First-principles data

[HSE06+D3] 2H-chromium disulfide: volume = 16.3 Å³ per atom
[r²SCAN+rVV10] rhombohedral barium niobium oxide BaNbO3 (space group R-3m): volume = 14.9 Å³ per atom; vs lab value: BaNbO3 (Pm-3m): volume = 13.18 Å³/atom (diffraction)